DFT results

Task: estimate the PBE result for As₂Fe₂K in I4/mmm, tetragonal.
Answer: volume 20 Å³/atom

When SiSe2 (phase not stated) is measured, the band gap is 2.4 eV.
Q: What does PBE0 give for silicon diselenide in Ibam, orthorhombic?
A: The calculated band gap is 3.0 eV.

Task: estimate the PET-MAD-S 1.6+D3(BJ) (machine-learned potential) result for rhombohedral CsGeBr3 in R3m.
Answer: volume 35 Å³/atom

Task: estimate the PBE+U result for CsNi2F6 in Fd-3m.
Answer: net magnetic moment 0.3 μB/atom

Task: estimate the optB88-vdW result for Mo₂ReSe₈W in Pmm2, orthorhombic (+2% biaxial strain parallel to (010)).
Answer: density of states within about 0.4 eV of the Fermi level 0.275 states/eV per atom, energy relative to the unstrained cell 8.030 meV/atom and mean in-plane stress, positive in tension 2.836 GPa

Task: estimate the PBE result for PdAuSn8 in C222.
Answer: formation energy -0.2 eV/atom

Q: What does LDA give for cubic SrZrO3 in Pm-3m?
A: The calculated band gap is 3.2 eV.

Q: What does PBE give for Al₂AsSb in P4̄m2, tetragonal?
A: The bulk modulus is 57 GPa.

Experimentally, VC (Fm-3m) at ambient pressure has a volume of 9.14 Å³/atom (diffraction).
Task: estimate the PET-OMAD-S (machine-learned potential) result for rock-salt vanadium monocarbide in Fm3̄m, cubic (under 3 GPa pressure).
Answer: volume 9 Å³/atom

Q: What does r2SCAN give for HfO₉Pb₃Ti₂ in P4/mmm, tetragonal (remark: doubtful: it includes the strain energy of another functional's geometry)?
A: The formation energy is -2.7 eV/atom.

Task: estimate the PBE result for MgO₄Zn₃ in Pm, monoclinic.
Answer: mean electron effective mass 0.21 m_e

In the lab, unstrained SiC (3C, F-43m) shows a smallest direct gap of 6.0 eV (298 K).
Q: What does HSE06@PBE give for 8H-silicon carbide in P6₃mc, hexagonal (+1% biaxial strain parallel to (0001))?
A: The calculated smallest direct gap is 3.903 eV.

Task: estimate the PBE result for Heusler AlRu₂Ti.
Answer: elastic constant C44 95.01 GPa, Poisson's ratio (Hill average) 0.307, longitudinal speed of sound in a polycrystal 6.405 km/s, transverse speed of sound in a polycrystal 3.379 km/s and elastic Debye temperature 465.4 K

Task: estimate the vdW-DF-C09 result for GeMg₂O₂Se₂ in Cm, monoclinic (under uniaxial strain of -1.5% in the [010] direction).
Answer: hole mass (harmonic mean over directions) 1.259 m_e

Q: What does MACE-MPA-0 (machine-learned potential) give for CsLiO in P63/mmc?
A: The shear modulus (Hill average) is 20.38 GPa, the Young's modulus (Hill average) is 51.47 GPa, the elastic constant C11 is 70.77 GPa, the elastic constant C12 is 27.84 GPa, the elastic constant C13 is 11.74 GPa and the elastic constant C33 is 81.23 GPa.

Q: What does PBEsol give for Lu2ScAlO6 in P4/mmm (remark: without LO-TO splitting)?
A: The highest zone-center phonon frequency is 888 cm-1.

Task: estimate the r2SCAN result for B19 PdTi in Pmma, orthorhombic (ε = +4.5% along [010], all other strain components zero).
Answer: lowest optical phonon at the zone centre (negative if imaginary) 74.08 cm⁻¹

Task: estimate the LDA result for Ge₂SSn₂Te₃ in Cm, monoclinic (remark: doubtful: it includes the strain energy of another functional's geometry).
Answer: formation energy -0.2 eV/atom

Task: estimate the GFN1-xTB (tight binding) result for PtS₈Zr₃ in R3̄m, rhombohedral (-2% biaxial strain parallel to (112̄0)).
Answer: hole mass (harmonic mean over directions) 1.092 m_e

Experiment gives unstrained MoP (P-6m2) a highest zone-centre phonon of 409 cm⁻¹ (single crystal, Raman at room temperature).
Q: What does LDA give for molybdenum phosphide in P6₃/mmc, hexagonal ((0001) in-plane biaxial strain of +3%, no out-of-plane cell relaxation) (remark: without LO-TO splitting)?
A: The highest zone-center phonon frequency is 433 cm-1.

Task: estimate the PBE result for Ba2PbHf3O9 in P4/mmm (-0.75% biaxial strain in the (110) plane).
Answer: strain normal to the (110) plane 0.518 %

Task: estimate the PBE result for Ag₂As₂Ce in P3̄m1, trigonal (-1% biaxial strain parallel to (101̄0)).
Answer: lattice constant c 6.762 Å, density 7.593 g/cm³, mean distance to the nearest neighbour 2.733 Å, shortest distance from As to its first shell of neighbours 2.683 Å, longest distance from As to its first shell of neighbours 2.951 Å and strain normal to the (10-10) plane 0.816 %

Q: What does PBE give for As₃Ga₃MgMn₆ in P6̄m2, hexagonal (+0.8% biaxial strain parallel to (0001))?
A: The volume is 15 Å³/atom.

Q: What does PBEsol give for InN₂Sc in R3̄m, rhombohedral (under uniaxial strain of -4.5% in the [0001] direction)?
A: The lowest optical phonon at the zone centre (negative if imaginary) is 152.7 cm⁻¹ and the mean electronic relative permittivity is 9.092.